C5H8Cu2N4 (Pna21): calculated and measured properties

### Volume
| source | value | notes |
|---|---|---|
| r²SCAN+rVV10 | 10.17 Å³/atom | calculated |
| experiment | 10.85 Å³/atom | diffraction |